As measured, GaAs (F-43m) has a band gap of 1.43 eV (bulk). At the DFT (PBE) level, zinc-blende GaAs [F-43m] (remark: doubtful: the gap is so narrow that the bands may be crossed or inverted) shows a calculated Eg of 0.14 eV.

At the PBE+D3 level, a 2D sheet of BiSbSeTe₂ [R3m, rhombohedral] (thickness 1 layer) shows a calculated Eg of 0.85 eV.

When bulk PbSe0.5Te0.5 (alloy, Fm-3m) is measured, the band gap is 0.3 eV (300 K, optical gap). According to HSE06 hybrid DFT, the (11-20) surface of Pb2SeTe [R-3m] (9.0 Å film) has a calculated Eg of 1.58 eV.

According to DFT-LDA, the Ni₂AlBi(100) surface [Pmn2₁, orthorhombic] (5.9-Å-thick slab) has a calculated Eg of 0.00 eV.

At the DFT (PBEsol) level, the (11-20) surface of AlB2N3 [P3m1] (6.9 Å film) shows a calculated Eg of 1.89 eV.

According to DFT (PBEsol), Ce₃ZrO₈ [Pm3̄m, cubic] has a calculated Eg of 1.97 eV.

According to r2SCAN meta-GGA, AgAlW₂O₈ [P2/c, monoclinic] has a calculated Eg of 2.42 eV.

According to r2SCAN meta-GGA, the (100) surface of murashkoite (iron(III) phosphide) (5.1-Å-thick slab) (remark: not the ground state) has a calculated Eg of 0.00 eV.

At the DFT (PBEsol) level, the (010) surface of TaWMoP3 [Amm2] (9.7 Å film) shows a calculated Eg of 0.00 eV.

As measured, SnS2 (P-3m1) has a band gap of 2.2 eV (CdI2 type, berndtite). According to PBE+D3(BJ), 2H-stannic sulfide [P3̄m1, trigonal] has a calculated Eg of 1.23 eV.

According to PBE0@PBE, Ba₃PbS₂O₁₀ [Cm, monoclinic] has a calculated Eg of 5.49 eV.

At the DFT (PBEsol) level, GeWO₅ [Cm, monoclinic] shows a calculated Eg of 2.13 eV.

At the PBE0@PBE level, a 2D sheet of Sb₂S₂BrI [Pmn2₁, orthorhombic] (layer count 2) (remark: doubtful: the step to a band edge, which was taken from another method's bands, may not hold here) shows a calculated Eg of 3.03 eV.

When MoO3 (Pnma) is measured, the band gap is 2.9 eV. At the RPBE level, alpha-molybdic anhydride [Pnma, orthorhombic] shows a calculated Eg of 1.59 eV.

According to HSE06@PBE, HfSiC₂ [P6₃mc, hexagonal] has a calculated Eg of 1.81 eV.

At the DFT (PBE) level, the (100) surface of NbAsP [C2/m] (8.0 Å film) shows a calculated Eg of 0.00 eV.

According to DFT-LDA, a 2D sheet of Bi₅SbTe₉ [Cm, monoclinic] (thickness 1 layer) has a calculated Eg of 0.95 eV.

According to DFT (PBEsol), spinel magnesium gallium oxide [Fd3̄m, cubic] has a calculated Eg of 3.26 eV.

According to HSE06@PBE, HfZrGeSiO8 [I-4] has a calculated Eg of 6.41 eV.

At the HSE06@PBE level, a (110)-cut slab of indium monophosphide (~8 Å thick, outermost P replaced by Sb) shows a calculated Eg of 1.19 eV.

At the DFT (PBE) level, CeZrO₂S₂ [R3m, rhombohedral] shows a calculated Eg of 0.69 eV.

Measurements on bulk TiN (rock-salt (B1), Fm-3m) find a band gap of 0 eV (a metal, no gap). At the PBE+rVV10L level, the rocksalt titanium(III) nitride(001) surface [Fm3̄m, cubic] (8.5-Å-thick slab) shows a calculated Eg of 0.00 eV.

At the HSE06 hybrid DFT level, GeSb₂Se₄ [R3m, rhombohedral] (remark: doubtful: the step to a band edge, which was taken from another method's bands, may not hold here) shows a calculated Eg of 0.33 eV.

At the HSE06@PBE level, the (11-20) surface of CsRbH2 [R-3m] (8.8 Å film) shows a calculated Eg of 2.99 eV.